1. CsTmS2 (R-3m): DFT-PBEsol lattice parameter a 4.025 Å, c lattice constant 23.59 Å, density 5.506 g/cm3, mean NN distance 2.897 Å, shortest center-to-vertex distance in the Cs coordination polyhedron 3.428 Å, longest Cs–X distance (X = first-shell neighbor) 3.428 Å; vs lab value: a = 4.022, c = 23.941 Å
2. Cu2LuSi (No. 63): DFT-r2SCAN lattice parameter a 3.931 Å, b lattice parameter 9.788 Å, c lattice constant 6.430 Å, density 8.865 g/cm3, mean NN distance 2.534 Å, shortest center-to-vertex distance in the Lu coordination polyhedron 2.808 Å
3. Cs2MnCl4 (I4/mmm): DFT-HSE06 (remark: not the ground state) lattice parameter a 5.187 Å, c lattice constant 17.02 Å, density 3.356 g/cm3, mean NN distance 2.837 Å; vs lab value: a = 5.135 Å (α, K2NiF4 type, powder)
4. CrFeLiF6 (No. 15): PBE+U lattice parameter a 5.115 Å, b lattice parameter 8.733 Å, c lattice constant 9.237 Å, conventional unit cell angle β 90.10 deg
5. CoIr9Ru2 (No. 123): DFT-r2SCAN lattice parameter a 3.823 Å, c lattice constant 11.45 Å, density 19.75 g/cm3, mean NN distance 2.688 Å, shortest center-to-vertex distance in the Co coordination polyhedron 2.689 Å, longest Co–X distance (X = first-shell neighbor) 2.703 Å
6. Al5Ga3As8 (No. 8), Cm order with 50% unlike pairs: DFT-r2SCAN lattice parameter a 13.90 Å, b lattice parameter 8.024 Å, c lattice constant 6.949 Å, density 4.289 g/cm3, mean NN distance 2.455 Å, conventional unit cell angle β 109.5 deg
7. CuIr2Zr3 (No. 65), -4.5% uniaxial strain along [001]: DFT-r2SCAN lattice parameter a 4.689 Å, b lattice parameter 14.06 Å, c lattice constant 3.199 Å, density 11.36 g/cm3, mean NN distance 2.824 Å, shortest center-to-vertex distance in the Cu coordination polyhedron 2.809 Å
8. MnPd2Al4 (R-3m), no spin: DFT-PBEsol lattice parameter a 4.182 Å, c lattice constant 20.29 Å, density 6.091 g/cm3, mean NN distance 2.540 Å
9. InYb3C (No. 221), -1% uniaxial strain along [111]: DFT-r2SCAN lattice parameter a 4.970 Å, density 8.739 g/cm3, mean NN distance 2.688 Å, shortest center-to-vertex distance in the Yb coordination polyhedron 2.485 Å, longest Yb–X distance (X = first-shell neighbor) 2.485 Å, strain averaged over the two transverse directions 0.288 %
10. Bi (No. 62): DFT-PBEsol lattice parameter a 6.371 Å, b lattice parameter 4.599 Å, c lattice constant 4.531 Å, density 10.46 g/cm3, mean NN distance 3.213 Å; vs lab value: Bi (R-3m): density 9747 kg/m³
11. 6H-ZnS (P63mc): DFT-PBEsol lattice parameter a 3.788 Å, c lattice constant 18.58 Å, density 4.205 g/cm3, mean NN distance 2.320 Å; vs lab value: a = 3.82, c = 18.71 Å (6H), density 4.099 g/cm³ (6H)
12. SnS (No. 44): rev-vdW-DF2 lattice parameter a 4.114 Å, b lattice parameter 5.811 Å, c lattice constant 4.114 Å, density 5.091 g/cm3, mean NN distance 2.900 Å, shortest center-to-vertex distance in the Sn coordination polyhedron 2.900 Å; vs lab value: SnS (orthorhombic, Pnma): density 5.22 g/cm³ (298 K)
13. SiH4 (No. 15), at 4 GPa: HSE06+D3 (remark: doubtful: two programs disagree under rev-vdW-DF2) lattice parameter a 7.425 Å, b lattice parameter 3.870 Å, c lattice constant 7.186 Å, volume change -32.71 %
14. Zn2Rh3Sb (No. 164), -0.8% uniaxial strain along [11-20]: DFT-r2SCAN lattice parameter a 4.375 Å, c lattice constant 5.327 Å, density 10.66 g/cm3, mean NN distance 2.594 Å, shortest center-to-vertex distance in the Sb coordination polyhedron 2.648 Å, longest Sb–X distance (X = first-shell neighbor) 2.663 Å
15. Sr4CuAuAs2 (P4/mmm), P4/mmm order with 67% unlike pairs: DFT-r2SCAN lattice parameter a 5.324 Å, c lattice constant 7.704 Å, density 5.786 g/cm3, mean NN distance 3.284 Å
16. GaSc5Te4 (No. 87): DFT-r2SCAN lattice parameter a 9.256 Å, c lattice constant 5.810 Å, density 5.369 g/cm3, mean NN distance 2.794 Å, shortest center-to-vertex distance in the Ga coordination polyhedron 2.671 Å, longest Ga–X distance (X = first-shell neighbor) 2.905 Å
17. Ba2Lu2S5 (Ima2): DFT-PBEsol lattice parameter a 19.38 Å, b lattice parameter 7.479 Å, c lattice constant 7.045 Å, density 5.106 g/cm3, mean NN distance 2.665 Å
18. V2Ti2C3 (No. 160), at 12 GPa: DFT-r2SCAN lattice parameter a 2.960 Å, c lattice constant 28.02 Å, density 5.475 g/cm3, mean NN distance 2.030 Å, shortest center-to-vertex distance in the C coordination polyhedron 1.959 Å, longest C–X distance (X = first-shell neighbor) 2.202 Å
19. Ga6AuCa (No. 123), +3% biaxial strain in the (001) plane: DFT-r2SCAN lattice parameter a 4.542 Å, c lattice constant 7.754 Å, density 6.804 g/cm3, mean NN distance 2.669 Å, shortest center-to-vertex distance in the Ca coordination polyhedron 3.380 Å, out-of-plane strain ε⊥ for the (001) orientation -3.461 %
20. Cu9In4 (P-43m), at 5 GPa: DFT-PBEsol lattice parameter a 8.938 Å, density 9.592 g/cm3, mean NN distance 2.519 Å, shortest center-to-vertex distance in the Cu coordination polyhedron 2.450 Å, longest Cu–X distance (X = first-shell neighbor) 3.171 Å, volume change -3.557 %; vs lab value: Cu9In4 (cubic, P-43m) at ambient pressure: a = 9.097 Å
21. Sr2LaFe3O9 (P-3m1), -1% biaxial strain in the (0001) plane: DFT-r2SCAN lattice parameter a 5.395 Å, c lattice constant 6.705 Å, density 6.148 g/cm3, mean NN distance 2.068 Å, shortest center-to-vertex distance in the Fe coordination polyhedron 1.907 Å, longest Fe–X distance (X = first-shell neighbor) 1.924 Å
22. Al5Ni2Zr (No. 139): DFT-r2SCAN lattice parameter a 3.995 Å, c lattice constant 14.47 Å, density 4.939 g/cm3, mean NN distance 2.502 Å; vs lab value: a = 4.01 Å (tetragonal)
23. AlMoV2 (No. 131), -1.5% uniaxial strain along [110]: DFT-r2SCAN lattice parameter a 4.796 Å, c lattice constant 4.938 Å, density 6.576 g/cm3, mean NN distance 2.472 Å, shortest center-to-vertex distance in the Mo coordination polyhedron 2.469 Å, longest Mo–X distance (X = first-shell neighbor) 2.991 Å
24. TiV2NiSi2 (R-3m), -3% biaxial strain in the (0001) plane: DFT-r2SCAN lattice parameter a 3.613 Å, c lattice constant 24.00 Å, density 4.858 g/cm3, mean NN distance 2.422 Å, shortest center-to-vertex distance in the Ti coordination polyhedron 2.601 Å, longest Ti–X distance (X = first-shell neighbor) 2.927 Å